Computed values

| Formula | Space group | System | Theory | Remark | Bulk modulus B [GPa] | lab value |
|---|---|---|---|---|---|---|
| GaInAsBi | Pmm2 | - | DFT (PBEsol) | - | 47 | - |
| ordered Sn0.5Si0.5O2 | Cmmm | - | MACE-MPA-0 (machine-learned potential) | - | 227 | - |
| AuAlGa | F-43m | - | DFT (PBEsol) | - | 105 | - |
| B2 PdAl | Pm-3m | - | DFT (PBE) | doubtful: the cell isn't fully relaxed | 154 | - |
| Ni2Cu2N | P4/mmm | - | SevenNet-0 (machine-learned potential) | - | 215 | - |
| fluorite-type PtSn2 | - | - | AM05 | - | 107 | - |
| ordered In0.5Al0.5As0.5P0.5 | Pmn2_1 | - | DFT (PBEsol) | - | 70 | - |
| RbCl | Fm-3m | on the lattice of KCl | PET-OMat-S (machine-learned potential) | - | 29 | unstrained RbCl (rock salt, Fm-3m): bulk modulus = 16.33 GPa (300 K, adiabatic, from single-crystal elastic constants, resonance) |
| PbNbO3 | Pm-3m | - | DFT (PBE) | - | 178 | - |
| CoNi2Sn6 | I4/mmm | - | PET-OMat-S (machine-learned potential) | - | 79 | - |
| Sc2CS | P3m1 | - | PET-OMAD-S (machine-learned potential) | - | 81 | - |
| Sc2GaAlN4 | P4/mmm | - | DFT (PBEsol) | - | 217 | - |
| Sc5AlN6 | P31m | - | DFT (PBE) | - | 160 | - |
| LiZnC12 | P6/mmm | - | DFT (PBEsol) | - | 96 | - |
| ordered Mg0.75Zn0.25O | P3m1 | - | rigid-ion Morse (force field) | - | 128 | - |
| HfW | Cmmm | - | DFT (PBE) | - | 182 | - |
| PdCoGeSi | Pmn21 | - | PET-OMat-S (machine-learned potential) | - | 152 | - |
| BeHgS2 | P4/mmm | - | DFT (PBE) | - | 83 | - |
| LaYS3 | P3m1 | - | DFT (PBE) | - | 61 | - |
| Fe2CoPd2 | I4mm | - | EAM (force field) | - | 180 | - |
| MgZn2Se3 | P3m1 | - | DFT (LDA) | - | 63 | - |
| SrSeS | Cc | - | DFT (LDA) | - | 48 | - |
| SnS | Pnma | - | PET-MAD-S 1.6 (machine-learned potential) | - | 26 | bulk modulus = 38.68 GPa (polycrystal, 97% dense, ultrasonic speeds) |
| Cd4CCl4 | I4/mmm | - | SevenNet-l3i5 (machine-learned potential) | - | 60 | - |